Computed values

GGA-PBEsol gives V2Mg2O7 (C2/m) an average volume per atom of 12.0 Å3/atom. Experiment gives V2Mg2O7 (P-1) a volume of 12.13 Å³/atom (diffraction).
rVV10 gives AgGeSeS2 (C2/m) (+3% biaxial strain in the (001) plane) an average volume per atom of 24.4 Å3/atom.